{"compound": "rhombohedral Na₂Ba₆BiSbO₁₂", "space_group": "R-3", "method": "MACE-MPA-0+D3(BJ) (machine-learned potential)", "average volume per atom [Å³/atom]": 17}
{"compound": "monoclinic HfZrSn₂S₈", "space_group": "C2/m", "system": "under uniaxial strain of +1% in the [010] direction", "method": "MACE-MPA-0+D3(BJ) (machine-learned potential)", "average volume per atom [Å³/atom]": 23}
{"compound": "monoclinic TaNbN₂", "space_group": "C2/m", "system": "(001)-plane biaxial strain: -1.5%", "method": "DFT-PBEsol", "average volume per atom [Å³/atom]": 10}
{"compound": "orthorhombic Ag₃Cd₃Sn₂", "space_group": "Pmm2", "method": "PET-OMAD-S (machine-learned potential)", "remark": "doubtful: it relaxed to a cell whose proportions differ from the given one's by over 8%", "average volume per atom [Å³/atom]": 20}
{"compound": "ScTaO4", "space_group": "C2/c", "method": "DFT (r2SCAN)", "average volume per atom [Å³/atom]": 11}
{"compound": "SrAgSeH", "space_group": "P4/nmm", "method": "DFT-PBEsol", "average volume per atom [Å³/atom]": 19}
{"compound": "trigonal Ta₆CN₂", "space_group": "P312", "method": "DFT-PBEsol", "average volume per atom [Å³/atom]": 13}
{"compound": "L10 CoPt", "space_group": "P4/mmm", "method": "DFT-PBE", "average volume per atom [Å³/atom]": 13, "experiment": "volume 13.34 Å³/atom (diffraction)"}